Calculated properties

AlBiO3 (Cm, #8); HSE; computed smallest direct gap 3.854 eV
ordered Al0.5In0.5P0.25As0.25Sb0.5 (Cm, #8); r²SCAN; mean distance from In to its 4 nearest neighbours 2.709 Å; mean distance from Al to its 4 nearest neighbours 2.563 Å
PtIr2Ti3 (P4/mmm, #123), +1.2% equibiaxial strain in (001); HISS+SOC (remark: doubtful); energy relative to the unstrained cell 6.094 meV/atom
Co3Si (P6_3/mmc, #194), ε_[0001] = -2.4%, uniaxial; rVV10; volume 10 Å³ per atom
ordered RbNa0.5Li0.5Se (P-4m2, #115); GGA-PBEsol; mean electron mass 0.24 electron masses
TaTiLaO6 (P-31c, #163), -0.5% equibiaxial strain in (0001); GGA-PBEsol; lowest optical phonon at the zone centre (negative if imaginary) 14.29 cm⁻¹; mean electronic relative permittivity 4.981; long-wavelength refractive index (mean over directions) 2.232; birefringence (extraordinary less ordinary index) -0.220
CaBa2Se3 (P-3m1, #164); PET-OMat-S (machine-learned potential); lowest optical phonon at the zone centre (negative if imaginary) 59.71 cm⁻¹; mean lattice thermal conductivity at 300 K 2.837 W/(m K); lattice thermal conductivity across the c axis at 300 K 2.974 W/(m K); lattice thermal conductivity along the c axis at 300 K 2.562 W/(m K); mean lattice thermal conductivity at 300 K with a single isotope of each element 2.882 W/(m K)
ordered In0.6Al0.4As (I-4m2, #119), using the In3Al2P5 cell parameters; HSE; computed smallest direct gap 1.666 eV
Ni8CrV (P4/m, #83), +2.4% equibiaxial strain in (001); optB86b-vdW; computed band gap 0.0 eV
Rh7Ta (Fm-3m, #225); GGA-PBEsol (remark: without LO-TO splitting); top optical phonon 257 cm⁻¹
TiAl4O8 (C2/m, #12); HSE; density 3.578 g/cm³; mean distance to the nearest neighbour 1.804 Å; lattice constant a 11.72 Å; lattice constant b 2.931 Å; lattice constant c 9.225 Å; β of the conventional cell 123.8 °
Ga3Co2Fe (P4/mmm, #123); PET-OMat-S (machine-learned potential); volume 12 Å³ per atom
gadolinium pyrosilicate (C2/m, #12); GGA-PBEsol; shortest distance from O to its first shell of neighbours 1.631 Å; longest distance from O to its first shell of neighbours 1.645 Å
Ta2AuMg (P4/mmm); rSCAN; volume 18 Å³ per atom
Cu2PbSrP2 (P-3m1, #164), using the SrPbCu2As2 cell parameters; r²SCAN; density of states within about 0.2 eV of the Fermi level 0.161 states/eV per atom
ordered Mg0.5Hg0.5O (R-3m, #166); HSE; computed smallest direct gap 3.757 eV; hole mass (harmonic mean over directions) 1.300 m_e; shear modulus (Hill average) 30.66 GPa; Young's modulus (Hill average) 83.65 GPa; elastic constant C11 147.3 GPa; elastic constant C12 46.56 GPa
SnHfS4 (P-3m1, #164), +1.5% equibiaxial strain in (0001); r2SCAN+D3(BJ); energy relative to the unstrained cell 5.139 meV/atom; mean in-plane stress, positive in tension 2.462 GPa
Ag4CaP2 (Cmmm, #65), +1.6% equibiaxial strain in (001); PET-MAD-S 1.6 (machine-learned potential); energy relative to the unstrained cell 3.217 meV/atom; mean in-plane stress, positive in tension 1.700 GPa
In4CuNi (P4/mmm, #123); SevenNet-0 (machine-learned potential); bulk modulus 71 GPa
ordered Na2Se0.5S0.5 (Pmmn, #59), (2+2) SL; r2SCAN+D3(BJ) (remark: doubtful: it includes the strain energy of another functional's geometry); energy of formation -1.3 eV per atom
RbSrCaO6I (R3), at 10 GPa; PET-OMat-S (machine-learned potential); volume 15 Å³ per atom
dicobalt carbide (Pnnm, #58); r²SCAN; volume 9 Å³ per atom [observed: volume 9.38 Å³/atom (diffraction)]
Ge2Si (P-3m1, #164); HSE; computed smallest direct gap 1.214 eV
NaFeSe2 (I-4m2); HSE (remark: not the ground state; doubtful); energy of formation -0.6 eV per atom
ordered HgSe0.5Te0.5 (P3m1, #156); GGA-PBEsol (remark: without LO-TO splitting); top optical phonon 167 cm⁻¹
ordered Ta0.5Nb0.5B2 (Pmmm, #47), (1+1) SL; optB88-vdW; density of states within about 0.4 eV of the Fermi level 0.335 states/eV per atom
delafossite CuYO2 (R-3m, #166), ε_[11-20] = -2%, uniaxial; optB88-vdW; energy relative to the unstrained cell 3.065 meV/atom; uniaxial stress, positive in tension -3.022 GPa
CsHSe (P-1, #2); GGA-PBEsol; lattice constant a 4.883 Å; lattice constant b 5.534 Å; lattice constant c 7.384 Å; density 3.636 g/cm³; mean distance to the nearest neighbour 2.072 Å; mean distance from Cs to its 10 nearest neighbours 3.586 Å
CuMgNaSe2 (P2/c, #13); GGA-PBEsol; energy of formation -0.8 eV per atom
AuFeSr2P2 (P-6m2, #187); HSE (remark: not the ground state; doubtful); energy of formation -0.8 eV per atom
ZnCa2O3 (Cmc2_1, #36); PET-OMat-S (machine-learned potential); bulk modulus 90 GPa
PtRh2Mo3 (P-6m2, #187); MACE-MPA-0 (machine-learned potential); energy of formation -0.1 eV per atom